Computed values

Crystal & Symmetry & Case & Method & Remark & Result & measured \\
\hline
Mo3ReS8 & Pmm2 & neutral Mo vacancy (site 2 of 3), 24-atom cell, from the pure elements & PBE+D3(BJ) & - & E_form 4.7 eV & - \\
orthorhombic O4 Sn1 V1 & Cmmm, no. 65 & - & DFT-PBEsol & - & magnetic moment per atom 0.2 μB/atom & - \\
trigonal Ag3 In1 & P-3m1, no. 164 & V_Ag^{×} (next to 12 Ag), 36-atom cell, Ag-rich growth conditions & SevenNet-l3i5 (machine-learned potential) & - & E_form 0.7 eV & - \\
orthorhombic Cr1 Te3 Zn2 & Imm2, no. 44 & (010) surface, 19.8-Å-thick slab & DFT-PBE & - & magnetic moment per atom 0.7 μB/atom & - \\
trigonal Al1 In1 N6 Y4 & P3m1, no. 156 & In_Y^{×} (site 4 of 4), 36-atom simulation cell & PBE0@PBE & - & calculated widest band gap in the vicinity of the Fermi level 2.897 eV; calculated HOMO-LUMO gap 2.897 eV & - \\
Hf1 Ir3 & - & (111)-oriented slab, ~9 Å thick, outermost Hf replaced by V & DFT-PBEsol & - & work function Φ 5.2 eV & - \\
orthorhombic ordered CrP0.5As0.5 & Pmn21, no. 31 & (100) surface, 7.8-Å-thick slab & DFT-PBEsol & doubtful & D(E) averaged from about 0.2 eV below to about 0.2 eV above EF 1.096 states/eV per atom & - \\
monoclinic Al2 In1 N3 & Cm, no. 8 & - & DFT-PBE & - & mean interatomic distance between indium and its 4 nearest neighbouring atoms 2.155 angstrom & - \\
WMoTe4 & Pmma & sheet, 3 layers & vdW-DF & - & electron affinity (EA) 4.0 eV & - \\
B3 aluminum antimonide & - & (110) surface, 6.5-Å-thick slab & DFT-PBEsol & - & surface energy γ 0.7 J m-2 & - \\
Hf2Sn2TeS3Se4 & - & sheet & DFT-PBE & - & mean nearest-neighbor separation 2.591 angstrom; vertical distance between the top and bottom atoms 3.371 angstrom; cell length a 7.516 angstrom; lattice parameter b 13.64 angstrom; mean interatomic distance between sulfur and its 3 nearest neighbouring atoms 2.678 angstrom; mean interatomic distance between tellurium and its 3 nearest neighbouring atoms 2.913 angstrom & - \\
rock-salt tantalum carbide & - & - & DFT-PBE & - & cell length a 4.478 angstrom; density ρ 14.27 g/cm^3; mean nearest-neighbor separation 2.239 angstrom; shortest interatomic contact 2.239 angstrom & a = 4.454 Å (NaCl type, powder, 300 K, X-ray diffraction), density = 14.5 g/cm³ (cubic, 293 K) \\
WC-type niobium nitride & P-6m2, no. 187 & (11-20) surface, 8.8-Å-thick slab & DFT-PBEsol & - & mean nearest-neighbor separation 2.138 angstrom; geometric slab thickness excluding atomic radii 7.143 angstrom; shortest interatomic contact 2.039 angstrom & - \\
monoclinic Ge1 O4 Sn2 Zn1 & Pm, no. 6 & two-dimensional structure, 1L nanosheet & rVV10 & - & hole effective mass (harmonic mean over directions) 3.650 m0 & - \\
orthorhombic N1 Ti1 Zr1 & Cmmm, no. 65 & V_N^{×} (next to 4 Ti and 2 Zr), 24-atom simulation cell & DFT-r2SCAN & - & D(E) averaged from about 0.4 eV below to about 0.4 eV above EF 0.584 states/eV per atom & - \\
zinc-blende ZnS & - & (110) surface, 7.6-Å-thick slab & DFT-HSE06 & - & electron affinity (EA) 3.0 eV & electron affinity = 3.8 eV ((110) face, photoemission ionisation energy minus band gap) \\
rhombohedral Al3 As3 Ga2 Sb2 & R3m, no. 160 & (11-20) surface, 8.3-Å-thick slab & revPBE+D3(BJ) & - & electron affinity (EA) 4.0 eV & - \\
orthorhombic Al1 Cu2 Ga1 O4 & Pnnm, no. 58 & - & DFT-PBEsol & - & volume 10 Å3/atom & - \\
MgZnO2 & Pmmn & - & rigid-ion Morse (force field) & - & volume 9 Å3/atom & - \\
hexagonal boron nitride & P-6m2, no. 187 & two-dimensional structure, 2 monolayers & rev-vdW-DF2 & - & hole effective mass (harmonic mean over directions) 1.316 m0 & - \\
Ge3SiO8 & P2/m & N substituting for O (site 3 of 4), 6.25% N & DFT (LDA) & - & net spin magnetisation per cell 1 Bohr magnetons; largest local spin magnetic moment μ_spin 0.839 Bohr magnetons & - \\
rhombohedral Ge2 Hf1 Sn1 & R3m, no. 160 & (11-20) surface, 4.3-Å-thick slab & DFT-PBEsol & doubtful: the cells may differ in a second way, such as a distortion that only some of them made, so their differences needn't come from the stated change & work function Φ 3.7 eV & - \\
η2-AlCu & - & V_Al^{×} (next to 6 Al and 6 Cu), 30-atom cell, Cu-rich growth conditions & DFT (LDA) & doubtful: it includes the strain energy of another functional's geometry & E_form 1.3 eV & - \\
Ga1 Pd2 Sb1 & - & (100)-oriented slab, approximately 7 Å thick, indexed in the ordered unit cell, with Pb on the outermost Sb sites & DFT-PBEsol & - & mean nearest-neighbor separation 2.533 angstrom; vertical distance between the top and bottom atoms 6.317 angstrom; shortest interatomic distance between a substituted site and the remainder of the film 2.761 angstrom & - \\